First-principles data

| compound | space group | case | method | remark | volume per atom [Å3/atom] | observed |
|---|---|---|---|---|---|---|
| ordered Zr₀.₅Ti₀.₅N | R3̄m, #166 | - | DFT-PBE | - | 10.9 | - |
| TaAs | I4₁md, #109 | - | PET-OMAD-S (machine-learned potential) | - | 17.1 | - |
| ordered Hf₀.₅Zr₀.₅O₂ | P2₁, #4 | - | DFT-PBEsol | - | 11.5 | - |
| ordered GaP₀.₈As₀.₂ | R3m, #160 | - | SevenNet-l3i5 (machine-learned potential) | - | 21.4 | - |
| Sn2Ge3Si3 | Pm | - | DFT (LDA) | - | 24.1 | - |
| ordered InGa₀.₅Al₀.₅Se₃ | R3, #146 | -1.5% [112̄0] uniaxial strain | DFT-PBE | - | 24.0 | - |
| TaMo₃C₄ | Pm3̄m, #221 | - | MACE-MPA-0 (machine-learned potential) | - | 10.7 | - |
| ordered Hg₀.₅Zn₀.₅S₀.₆₂₅Se₀.₃₇₅ | Cm, #8 | +1% [100] uniaxial strain | MACE-MPA-0 (machine-learned potential) | - | 24.9 | - |
| ordered NbS₁.₅Se₀.₅ | P3m1, #156 | - | GFN1-xTB (tight binding) | doubtful: it relaxed to a cell whose proportions differ from the given one's by over 8% | 16.5 | - |
| AgAlO2 | P4/mmm | - | DFT (LDA) | - | 11.6 | AgAlO2 (P63/mmc): volume 11.09 Å³/atom (diffraction) |
| MoIrGe₂ | P2₁, #4 | - | DFT-PBEsol | - | 14.9 | - |
| InAl3Sb4 | R3m | - | CHGNet 0.3.0 (machine-learned potential) | - | 31.4 | - |
| ScTi₃N₄ | Pm3̄m, #221 | ε_biax = +2% in the (001) plane | PET-OMAD-S (machine-learned potential) | - | 10.0 | - |
| VZn₃ | Pm3̄m, #221 | ε_biax = -3% in the (001) plane | DFT (LDA) | - | 12.5 | unstrained VZn3 (Pm-3m): volume 14.24 Å³/atom (diffraction) |
| AuAg | Pm3̄m, #221 | - | DFT-PBE | - | 18.0 | - |
| Ni₄AgCuSn₂ | P4/mmm, #123 | ε_biax = -1% in the (100) plane | SevenNet-l3i5 (machine-learned potential) | - | 14.0 | - |
| ordered Sn₀.₁₂₅Ge₀.₇₅Si₀.₁₂₅ | P3m1, #156 | - | PET-OMat-S (machine-learned potential) | - | 25.0 | - |
| Zn | R3̄m, #166 | - | PBEsol+D3(BJ) | - | 13.4 | Zn (P63/mmc): volume 15.21 Å³/atom (diffraction) |
| Ti₄Hf₄CN₇ | Amm2, #38 | external pressure of 10 GPa | PET-MAD-S 1.6 (machine-learned potential) | - | 10.4 | - |
| 2H-WTe₂ | - | - | rev-vdW-DF2 | - | 25.5 | - |
| GeTe | Pnma, #62 | - | rVV10 | - | 29.1 | GeTe (Fm-3m): volume 27.27 Å³/atom (diffraction) |
| TiTaCo₂ | P4/mmm, #123 | - | DFT-PBE | - | 13.5 | - |
| Sr₂CaMoO₆ | Fm3̄m, #225 | external pressure of 1.5 GPa | PET-OMat-S (machine-learned potential) | - | 14.2 | Sr2CaMoO6 (P21/c) at ambient pressure: volume 13.79 Å³/atom (diffraction) |
| LiBiSe3 | R-3c | - | DFT-PBEsol | - | 24.8 | - |
| ordered CuIn₀.₅Al₀.₅O₂ | C2/m, #12 | +1.6% [010] uniaxial strain | PET-MAD-S 1.6 (machine-learned potential) | - | 11.9 | - |
| S | Pm-3m | +1% uniaxial strain along [111] | TPSS | doubtful: the k-mesh, or the interpolation on it, may be too coarse | 17.4 | unstrained S (Fddd): volume 25.52 Å³/atom (diffraction) |
| CuInSSe | Pmm2, #25 | - | MACE-MPA-0 (machine-learned potential) | - | 23.6 | - |
| LiZn2O3 | C2/c | -2.4% uniaxial strain along [010] | PET-OMAD-S (machine-learned potential) | - | 9.0 | - |
| CsBiF₆ | R3̄, #148 | - | PET-OMAD-S (machine-learned potential) | - | 19.5 | volume 18.78 Å³/atom (diffraction) |
| B20 MnSi | P2₁3, #198 | - | rev-vdW-DF2 | - | 11.4 | volume 11.82 Å³/atom (diffraction) |
| Si₄C₃Ge | P6₃mc, #186 | -1.5% [0001] uniaxial strain | PET-OMat-S (machine-learned potential) | - | 12.7 | - |
| ordered W₀.₅Mo₀.₅Al₅ | P312, #149 | - | PET-OMat-S (machine-learned potential) | - | 15.4 | - |